Q: What does MACE-MPA-0 (machine-learned potential) give for Mn4FeRu3Ni4In4 (P-43m, No. 215)?
A: The mean atomic volume is 14.7 Å3/atom.

Task: estimate the optB88-vdW result for 1T-hafnium(IV) telluride.
Answer: mean atomic volume 31.7 Å3/atom

Task: estimate the r²SCAN+D3(BJ) result for C28H12F4N4O2S2 (P-1) (at 2 GPa) (remark: doubtful: the cell isn't fully relaxed).
Answer: mean atomic volume 9.9 Å3/atom
As measured, C28H12F4N4O2S2 (P-1) at ambient pressure has a volume of 11.58 Å³/atom (298 K, diffraction).

Q: What does PET-MAD-S 1.6 (machine-learned potential) give for RuRh2In3 (I4/mmm, No. 139) (biaxially strained by +0.75% in the (001) plane)?
A: The mean atomic volume is 16.6 Å3/atom.

Task: estimate the DFT (PBEsol) result for Pd5Ag2Cu2Sn3 (Imm2, No. 44) (uniaxial [001] strain of +2.4%).
Answer: mean atomic volume 16.0 Å3/atom

Task: estimate the PET-OMat-S (machine-learned potential) result for Ti6RhCu (I4/mmm, No. 139).
Answer: mean atomic volume 15.9 Å3/atom

Task: estimate the DFT (PBEsol) result for Zr5Se8 (R-3m, No. 166).
Answer: mean atomic volume 22.9 Å3/atom

Q: What does DFT (PBEsol) give for HfNiGa (P-62m)?
A: The mean atomic volume is 14.9 Å3/atom.

Task: estimate the PET-OMAD-S (machine-learned potential) result for halite (common salt) (biaxially strained by +2.25% in the (110) plane).
Answer: mean atomic volume 22.7 Å3/atom
When unstrained NaCl (Fm-3m) is measured, the volume is 22.19 Å³/atom (diffraction).

Task: estimate the DFT (PBEsol) result for Ga (Im-3m).
Answer: mean atomic volume 18.0 Å3/atom
When Ga (Cmcm) is measured, the volume is 18.63 Å³/atom (220 K, diffraction).

Q: What does PET-OMAD-S (machine-learned potential) give for B2Al3InN6 (P1)?
A: The mean atomic volume is 9.4 Å3/atom.

Task: estimate the HSE06 hybrid DFT result for Ta3Zr3VBi2 (P-62m, No. 189).
Answer: mean atomic volume 20.6 Å3/atom